Simulation summary

According to DFT (LDA), the magnesium gallium arsenide MgGa₂As₂ (Cmmm) has an E_f of 0.10 eV/atom. At the DFT-PBE level, the samarium cobalt copper phosphide Sm₃Co₂Cu₂P₄ (P3̄m1) shows an a-axis length of 3.924 Å and a c-axis length of 14.56 Å. At the DFT-PBEsol level, the Nb-W compound NbW₃ (Cmmm) (ε_biax = -3% in the (001) plane) shows an a-axis length of 3.079 Å, a b-axis length of 4.354 Å, a c-axis length of 9.254 Å, a theoretical density of 17.25 g cm⁻³, a mean nearest-neighbor separation of 2.666 Å and a shortest Nb–neighbor distance in the first coordination shell of 2.666 Å. At the revPBE level, the yttrium iron cobalt boride Y₂FeCo₃B₄ (C222) shows a calculated bandgap of 0.00 eV. At the DFT-PBEsol level, the indium gallium aluminum oxide InGaAl₂O₆ (R3) (ε_biax = -2.4% in the (0001) plane) shows an average electron effective mass of 0.33 m0. At the DFT-PBEsol level, Pb₃Se₂Te (C2/m) (ordered variant in C2/m) shows an E − E(C2/c ordering) of -3.945 meV/atom. At the PET-OMAD-S (machine-learned potential) level, Pt4GeSi3 (Pm) shows a B0 of 180 GPa. At the PET-OMat-S (machine-learned potential) level, Cd2Sc2InGaO8 (C2/m) shows a cell volume per atom of 13.3 A^3/atom. At the AM05 level, alpha-LiFeO2-type InLiO₂ (ε_biax = -1.2% in the (001) plane) shows an elastic strain energy of 2.293 meV/atom and an avg. in-plane stress (+ = tension) of -2.696 GPa. At the GFN1-xTB (tight binding) level, rock-salt PbTe (Fm-3m) (-1.2% uniaxial strain along [001]) shows a cell volume per atom of 29.8 A^3/atom. Measurements on unstrained PbTe (Fm-3m) find a volume of 33.90 Å³/atom (diffraction). According to PET-OMat-S (machine-learned potential), the La-Ag-Li compound LaAgLi (P6̄m2) has a wavenumber of the lowest-lying optical phonon at the Brillouin zone centre (negative if imaginary) of 87.81 cm^-1. According to DFT-PBEsol, Cs2AuAsCl6 (Fm-3m) has a cell volume per atom of 27.1 A^3/atom. At the DFT-PBEsol level, the yttrium indium nitride YInN₂ (I4₁/amd) shows a theoretical density of 7.121 g cm⁻³, a mean nearest-neighbor separation of 2.302 Å, an a-axis length of 4.830 Å, a c-axis length of 9.267 Å and an average distance from the In site to its 2 nearest neighbors of 2.288 Å. According to rev-vdW-DF2, GeBi₂S₄ (R3̄m) (remark: doubtful: the reference from which the result counts may be unsound) has an E_f of -0.14 eV/atom. At the PBE+SOC level, B2 AgMg (uniaxially strained by -1.5% along [110]) shows a N(E) within ~0.2 eV of EF of 0.282 states/eV per atom, an average Fermi velocity of 12.75 10⁵ m/s, an elastic strain energy of 1.113 meV/atom and a uniaxial stress (+ tensile, − compressive) of -1.299 GPa. At the DFT-PBEsol level, the Pd-Cu-Al-Sn compound PdCu₄Al₄Sn (Cm) shows a shortest Al–neighbor distance in the first coordination shell of 2.389 Å and a longest Al–neighbour distance in the first coordination sphere of 3.177 Å.